formula & symmetry & system & measured & theory & remark & result \\
\hline
YNi$_4$Si & Cmmm, no. 65 & - & - & DFT-r2SCAN & without LO-TO splitting & top optical phonon 387 cm⁻¹ \\
MoIr$_4$Al$_3$ & P4/mmm, no. 123 & - & - & DFT-PBEsol & - & lowest optical phonon at the zone centre (negative if imaginary) 72.21 cm⁻¹ \\
Cu2Ga2SeS3 & C2 & - & - & MS-B86bl & - & volume 19.7 Å³ per atom \\
α-ditantalum carbide & P-3m1, no. 164 & - & - & DFT-PBEsol & - & density of states within about 0.2 eV of the Fermi level 0.237 states/eV per atom; mean Fermi velocity 4.457 10⁵ m/s \\
Ag$_2$CdHfSe$_2$Te$_2$ & Fmm2, no. 42 & - & - & rev-vdW-DF2 & doubtful: it includes the strain energy of another functional's geometry & energy of formation -0.40 eV per atom \\
LaPtCuGa & R3m, no. 160 & - & - & SG4 & - & density of states within about 0.2 eV of the Fermi level 0.575 states/eV per atom; mean Fermi velocity 5.022 10⁵ m/s \\
Zr2VAl3 & R-3m & -2.4% uniaxial strain along [0001] & - & DFT-HSE06 & - & density of states within about 0.2 eV of the Fermi level 0.410 states/eV per atom; spin polarisation near the Fermi level 12.78 %; largest spin moment on one atom 1.949 μB \\
ordered SiSe$_{1.5}$S$_{0.5}$ & C2, no. 5 & - & - & DFT-PBEsol & - & hole mass (harmonic mean over directions) 0.889 m_e; shear modulus (Hill average) 16.14 GPa; Young's modulus (Hill average) 39.40 GPa; highest zone-centre vibration of the computed cell 498.5 cm⁻¹; energy of mixing from SiS2 and SiSe2 in the I-42d structure 4.594 meV/atom; Poisson's ratio (Hill average) 0.221 \\
ZrNiAs & P6$_3$/mmc, no. 194 & - & - & MS-PBEl & - & volume 15.9 Å³ per atom \\
LaGe2NbO8 & I-4 & - & - & DFT-PBEsol & - & elastic Debye temperature 457.5 K \\
LiAgTe & P-6m2, no. 187 & - & - & DFT (LDA) & without LO-TO splitting & top optical phonon 177 cm⁻¹ \\
hexagonal diamond elemental silicon & P6$_3$/mmc, no. 194 & - & band gap 1.2 eV (4-layer polytype, optical transmission) & DFT-PBEsol & - & calculated band gap 0.29 eV \\
MgAl$_2$S$_4$ (magnesium thioaluminate) & P-42m, no. 111 & - & - & DFT-PBEsol & - & energy of formation -1.18 eV per atom \\
ordered In$_{0.5}$Ga$_{0.5}$S & Pmn2$_1$, no. 31 & - & - & DFT-HSE06 & - & calculated band gap 2.75 eV \\
Al$_3$PAsSb & P3m1, no. 156 & - & - & AM05 & - & mean electron mass 0.33 electron masses \\
KRbNa$_2$ZrS$_3$Se & Cm, no. 8 & - & - & MACE-MPA-0 (machine-learned potential) & - & energy of formation -1.30 eV per atom \\
ScIn$_2$Al & P4/mmm, no. 123 & - & - & HSE12s & - & bulk modulus 72 GPa \\
SrBe2PAs & I4mm & - & - & TM & - & hole mass (harmonic mean over directions) 0.188 m_e \\
Cs$_2$POF$_5$ & I4mm, no. 107 & - & - & DFT-r2SCAN & - & mean electron mass 0.54 electron masses \\
Ag$_2$GaSn & P4/mmm, no. 123 & - & - & DFT-PBEsol & - & energy of formation 0.03 eV per atom \\
NaAlSe$_2$ & P-3m1, no. 164 & - & - & PET-OMat-S (machine-learned potential) & - & shear modulus (Hill average) 26.84 GPa; Young's modulus (Hill average) 67.58 GPa; elastic constant C11 101.1 GPa; elastic constant C12 33.72 GPa; elastic constant C13 18.01 GPa; elastic constant C33 83.76 GPa \\
MgSc$_2$Ga & Fm-3m, no. 225 & - & - & DFT-PBEsol & - & electron-phonon coupling constant λ 0.181; electrons' mean free path at 300 K 7.030 nm \\
Al$_3$P$_2$As & Imm2, no. 44 & P = 1 GPa & - & DFT-r2SCAN & without LO-TO splitting & top optical phonon 444 cm⁻¹ \\
CsScCdI$_6$ & P312, no. 149 & - & - & DFT-r2SCAN & - & energy of formation -1.43 eV per atom \\
K$_4$Pd$_2$S$_3$O$_3$ & Cm, no. 8 & - & - & AM05 & doubtful & hole mass (harmonic mean over directions) 2.694 m_e \\
ordered Mg$_{0.5}$Cd$_{0.5}$Te & P-4m2, no. 115 & ε$_{biax}$ = +1.2% in the (001) plane & - & DFT-PBEsol & - & energy relative to the unstrained cell 1.071 meV/atom; mean in-plane stress, positive in tension 0.432 GPa \\
Al₄GaInN₅As & Cm, No. 8 & - & - & DFT-r2SCAN & - & mean distance from Ga to its 4 nearest neighbours 1.985 Å; mean distance from In to its 4 nearest neighbours 2.291 Å \\
Zr$_4$PdAu & P4/mmm, no. 123 & - & - & DFT-r2SCAN & - & density 8.987 g/cm³; mean distance to the nearest neighbour 2.941 Å; lattice constant a 3.317 Å; lattice constant c 11.22 Å; mean distance from the Au site to its 8 nearest neighbours 2.984 Å \\
Ir$_5$Ni & P4/mmm, no. 123 & (110) biaxial strain, ε$_∥$ = +2%, ε$_⊥$ = 0 & - & DFT-PBEsol & without LO-TO splitting & top optical phonon 221 cm⁻¹ \\
SrPtCuZn & R3m & - & - & SG4 & - & volume 21.1 Å³ per atom \\
LaAuO$_2$ & R-3m, no. 166 & ε$_{biax}$ = +0.5% in the (0001) plane & - & BLYP & - & lowest optical phonon at the zone centre (negative if imaginary) 77.63 cm⁻¹ \\
δ-Al3Ni2 & P-3m1 & -2% uniaxial strain along [11-20] & - & DFT-HSE06 & - & calculated band gap 0.00 eV \\